Computed values

With DFT (PBE), we obtain for lonsdaleite (C) (space group P63/mmc) (+1.6% biaxial strain in the (0001) plane) a CBM effective mass of 0.39 m₀. In the lab, unstrained C (diamond, Fd-3m) shows an electron mass of 0.386 m_e (single crystal, conductivity, time-resolved cyclotron resonance).
With GW (G0W0 from PBEsol), we obtain for ScBN₂ (space group P3m1, no. 156) a calculated Eg of 3.19 eV.
Calculations on the tungsten vanadium sulfide WVS₄ (space group P3̄m1, no. 164) ((0001) in-plane biaxial strain of +2%) with PBE+D3(BJ) yield a lattice strain Δd/d0 of the (0001) planes of -0.703 %.
Calculations on Co₃PO₇ (space group R3m, no. 160) with PBE+U yield a net magnetization of 0.00 μ_B/atom.
With PBE+U, we obtain for Cs2Mn3SiF12 (space group R-3m) an average volume per atom of 17.1 Å^3/atom.
Calculations on ThBi2 (space group P4/nmm) (at 1 GPa) with PET-OMat-S (machine-learned potential) yield an average volume per atom of 32.0 Å^3/atom. Measurements on ThBi2 (P4/nmm) at ambient pressure find a volume of 31.27 Å³/atom (diffraction).
With HSE06 hybrid DFT, we obtain for double perovskite Cs2AgInF6 (space group Fm-3m) a calculated Eg of 3.95 eV.
With GW (G0W0 from PBE), we obtain for the indium gallium aluminum arsenide InGaAlAs₃ (space group Imm2, no. 44) a calculated Eg of 1.26 eV.
With MACE-MPA-0 (machine-learned potential), we obtain for the niobium molybdenum carbide Nb₃Mo₃C₄ (space group P4mm, no. 99) ((001) in-plane biaxial strain of +1.6%) an average volume per atom of 12.6 Å^3/atom.
Calculations on SnPbSSe (space group Pmm2, no. 25) with PET-OMat-S (machine-learned potential) yield an average volume per atom of 28.2 Å^3/atom.
Calculations on Ge3Si3N8 (space group Pm) (-0.5% biaxial strain in the (100) plane) with DFT (PBEsol) yield an elastic strain energy of 0.803 meV atom⁻¹ and an average of the two in-plane principal stresses (tension taken as positive) of -2.044 GPa.
Calculations on alpha-CsCl (space group Pm-3m) with GW (G0W0 from PBE) yield a calculated direct gap Eg,dir of 7.914 eV. Measurements on it find a band gap of 8.3 eV.
Calculations on intermetallic PdNi₂ (space group Immm, no. 71) ((010) biaxial strain, ε∥ = +2%, ε⊥ = 0) with DFT (PBEsol) yield a DOS near EF (about ±0.2 eV) of 1.700 states/eV per atom, a spin polarization near the Fermi level of -81.75 %, a largest atomic spin magnetic moment of 0.724 μ_B, an elastic strain energy of 12.51 meV atom⁻¹ and an average of the two in-plane principal stresses (tension taken as positive) of 8.091 GPa.
Calculations on the tungsten molybdenum silicide W₂MoSi₆ (space group C2/m, no. 12) ((010) in-plane biaxial strain of -1%) with DFT (PBEsol) (remark: without LO-TO splitting) yield a highest-frequency Γ mode without LO–TO splitting of 462 cm^-1.
With PET-OMAD-S (machine-learned potential), we obtain for the scandium silver titanium nitride Sc₂AgTiN₄ (space group P6̄m2, no. 187) ((0001) in-plane biaxial strain of -0.5%) an elastic strain energy of 0.576 meV atom⁻¹ and an average of the two in-plane principal stresses (tension taken as positive) of -1.486 GPa.
Calculations on Pb2FeSi2O7 (space group P-421m) with PBE+U yield a cell length a of 8.267 Å and a c of 5.318 Å.
With HSE06@PBE, we obtain for MoWS₃Se (space group P3m1, no. 156) a calculated Eg of 1.34 eV.
With r2SCAN meta-GGA, we obtain for the titanium manganese nitride TiMnN (space group I4̄m2, no. 119) (remark: doubtful: it includes the strain energy of another functional's geometry) a ΔHf of -1.00 eV per atom.
Calculations on SiS₂ (space group Pa3̄, no. 205) with PBE+D3(BJ) yield an average volume per atom of 15.3 Å^3/atom. When SiS2 (I-42d) is measured, the volume is 21.34 Å³/atom (diffraction).
Calculations on Pd₂TeSe₃ (space group P2₁, no. 4) with DFT (PBEsol) yield an average volume per atom of 20.4 Å^3/atom.
Calculations on ScInAlN3 (space group P3m1) with DFT (PBE) yield a ΘD (elastic) of 665.1 K.
Calculations on Ga₂S₂Te (space group I4₁md, no. 109) ((001) in-plane biaxial strain of +3.6%) with r2SCAN+D3(BJ) yield a CBM effective mass of 0.51 m₀.
With DFT (PBE), we obtain for GeSc₂Se₂Te₂ (space group I4̄m2, no. 119) ((001) biaxial strain, ε∥ = +2%, ε⊥ = 0) a calculated direct gap Eg,dir of 0.577 eV.
Calculations on HfSiSe (space group P4/nmm, no. 129) ((001) in-plane biaxial strain of -2%) with DFT (PBEsol) yield an average volume per atom of 17.2 Å^3/atom. As measured, unstrained HfSiSe (P4/nmm) has a volume of 18.27 Å³/atom (diffraction).